Compound	Symmetry	Method	Volume per atom [Å³/atom]	lab value
Ir4NiPd3Ge3Si5	Pm, no. 6	PET-OMat-S (machine-learned potential)	15.0	-
AuNiSb2	P-3m1	PBE	20.9	-
MgSiO3 (magnesium metasilicate)	C2/m, no. 12	MACE-MPA-0 (machine-learned potential)	9.4	MgSiO3 (Pbca): volume = 10.39 Å³/atom (diffraction)
Ru (ruthenium)	Fm-3m, no. 225	r²SCAN+rVV10	13.5	Ru (P63/mmc): volume = 13.55 Å³/atom (diffraction)